Formula; Space group; Method; Unit cell dimension a [Å]; c [Å]; experiment
zhangpeishanite (BaClF); -; r2SCAN; 4.405; 7.242; a = 4.394 Å
Zn3As2; No. 137; PBEsol; 8.274; 11.631; a = 8.316, c = 11.76 Å (Zn3P2 type)
TlSe-type TlS; -; B3LYP; 8.215; 7.055; a = 7.79, c = 6.79 Å (powder X-ray diffraction at room temperature)
chalcopyrite AgAlTe2; -; optB86b-vdW; 6.359; 12.130; a = 6.309, c = 11.85 Å (chalcopyrite, 298 K)